DFT results

| formula | space group | system | method | remark | result | experiment |
|---|---|---|---|---|---|---|
| orthorhombic lanthanum orthoniobate (LaNbO4) | Cmc2_1 | - | DD-r²SCANH with spin-orbit coupling | - | DD-r²SCANH Eg(min. direct) − Eg(fundamental) 0.18 eV | - |
| rhombohedral CuBe | R-3m | spin-orbit: if heavy | r²SCAN | - | Allen-Dynes logarithmic average frequency ωln (r2SCAN, any SOC correction included) 29.2 meV; London magnetic penetration depth of the defect-free crystal (r2SCAN plus any SOC correction) 35 nm; clean-limit coherence length (r2SCAN, with any SOC correction) 1529 nm; r2SCAN λ⟨ω²⟩ with spin-orbit correction where applied 641 meV² | - |
| hexagonal KAl3SnP4 | P6_3mc | (11-21) slab | r²SCAN+rVV10 | may be polar | surface formation energy 1.07 J/m2 | - |
| tetragonal ordered Hg0.75Zn0.25S | I-42m | temperature: 600, bands: hse06, carriers: electrons, doping: 19 | phonons at Γ and the response to a field (r²SCAN) | - | static dielectric constant used in AMSET 19.8; effective PO phonon energy ħω_PO 21 meV | - |
| orthorhombic BaY2S4 | Pnma | - | r²SCAN | - | bulk elastic modulus 64 GPa | - |
| rhombohedral Ba3SnS | R3c | - | r²SCAN | - | theoretical band gap Eg 0.90 eV | - |
| DyCuAl | P-62m | - | r²SCAN | - | lowest principal value of ρe-ph at 300 K from the r2SCAN functional 29.47 μΩ cm | - |
| cubic RuRhIn2 | Fm-3m | - | r²SCAN+rVV10 | - | net magnetic moment μ 0.00 μB/atom | - |
| monoclinic Sc2O | C2/c | - | GGA-PBEsol | - | net magnetic moment μ 0.00 μB/atom | - |
| brownmillerite-type Sr2Fe2O5 | Ima2 | - | harmonic phonons (r²SCAN, with PBEsol+U's Born charges) | - | minimum optical phonon frequency at q = 0 (r2SCAN, imaginary given as negative) 100 cm⁻¹; r2SCAN maximum zone-center phonon frequency without the nonanalytic correction 676 cm⁻¹; softest cell-doubling zone-boundary phonon in r2SCAN (imaginary frequencies given as negative) -53 cm⁻¹; max. imag. phonon freq. (r2SCAN, listed as negative, 0 if none) -53 cm⁻¹; upper limit of the r2SCAN phonon spectrum 691 cm⁻¹ | highest zone-centre phonon = 660 cm⁻¹ (Raman) |
| cubic Ti3NbC3N | Pm-3m | - | r²SCAN | - | density ρ 5.78 g/cm^3; E_coh 7.17 eV atom⁻¹; D(EF) 0.306 per eV per atom | - |
| Y4HgMo3O16 | P2/c | - | HSE | - | theoretical minimum direct energy gap 2.87 eV | - |
| trigonal Hf2O | P-3m1 | (0001) slab | GGA-PBEsol | - | surface formation energy 1.24 J/m2 | - |
| hexagonal CaHf3B8 | P6/mmm | (30-31) slab | r²SCAN | - | surface formation energy 2.79 J/m2 | - |
| orthorhombic Li2In3Sn3 | Imm2 | - | r²SCAN | - | formation energy -0.21 eV atom⁻¹ | - |
| orthorhombic TcRu | Pmma | - | r²SCAN | - | bulk elastic modulus 332 GPa | - |
| tetragonal Rb2ZnSnSe4 | I-42m | - | DD-r²SCANH with spin-orbit coupling | - | theoretical band gap Eg 3.26 eV | - |
| orthorhombic CsRb2VTe4 | Pnma | - | r²SCAN+rVV10 | - | density ρ 4.38 g/cm^3; energy above the convex hull of competing phases -4 meV atom⁻¹; E_coh 3.13 eV atom⁻¹ | - |
| triclinic CsGaSBr2 | P-1 | (010) slab | r²SCAN | - | surface formation energy 0.06 J/m2 | - |
| AgCuIn2S4 | I-4 | - | r²SCAN | - | density ρ 4.81 g/cm^3; energy above the convex hull of competing phases 6 meV atom⁻¹; E_coh 3.52 eV atom⁻¹ | - |
| trigonal dicopper telluride (Cu2Te) | P-3m1 | - | r²SCAN+D4 | - | charge-current spin polarization Pj (majority spin positive) 0.00 %; root-mean-square Fermi speed ⟨v_F²⟩^(1/2) 7.88 10⁵ m/s; ωp (E ∥ a) 6.14 eV; b-axis plasma energy ħω_p 6.14 eV; c-axis plasma energy ħω_p 6.62 eV; minimum plasma frequency over all directions 6.14 eV | - |
| orthorhombic HfSnO4 | Cmmm | temperature: 300 | Boltzmann equation in the hybrid HSE06 | - | average lattice thermal conductivity at 300 K from the Boltzmann transport equation (HSE06) 33.66 W/m-K; κL along the lowest-κL direction (HSE06, 300 K) 25.3 W/m-K; max/min LTC anisotropy at 300 K (DFT-HSE06 + BTE) 1.88; average phonon linewidth-to-frequency ratio at 300 K from the Boltzmann transport equation with HSE06 1.02 %; relative coherence contribution to the lattice thermal conductivity at 300 K (BTE, HSE06) 1.04 % | - |
| monoclinic Ba6Y2Al4O15 | P2/c | - | AMSET (on r²SCAN's bands) | - | electron mobility in the photodiode 18.7 cm²/Vs; μp in the photodiode 1.6 cm²/Vs | - |
| MnCoNi6 | P4/mmm | - | r²SCAN | - | net magnetic moment μ 1.27 μB/atom | - |
| Ba3Bi2TeO9 | P-3c1 | - | r²SCAN | - | density ρ 7.39 g/cm^3; energy above the convex hull of competing phases -4 meV atom⁻¹; E_coh 4.67 eV atom⁻¹ | - |
| Ba2Sr2Ga3Al3O12Te | P23 | - | HSE | - | theoretical minimum direct energy gap 3.39 eV; theoretical band gap with SOC 3.19 eV | - |
| rock-salt scandium monobismuthide | - | - | r²SCAN | - | formation energy -0.84 eV atom⁻¹ | - |
| rhombohedral magnesium orthovanadate (Mg3V2O8) | R-3m | - | HSE | - | HSE06 BTE lattice thermal conductivity κL in the best-conducting direction at 300 K 8.38 W/m-K | - |
| trigonal TmTh2Pt2AgSn3 | P3m1 | - | r²SCAN+rVV10 | - | V/N 25.3 Å^3/atom | - |
| orthorhombic HfBi | Cmcm | - | r²SCAN, intrinsic part, bands filled at 300 K | - | SHC for spin along the spin-current direction (r2SCAN) 163 ħ/e S/cm; spin Hall conductivity (r2SCAN) -287 ħ/e S/cm | - |
| monoclinic MnV2F6 | C2/m | - | r²SCAN+U | - | bulk elastic modulus 51 GPa | - |
| tetragonal Zn2BeSe2Br2 | P-42_1m | - | HSE | - | theoretical minimum direct energy gap 3.81 eV; density ρ 3.31 g/cm^3; energy above the convex hull of competing phases 35 meV atom⁻¹ | - |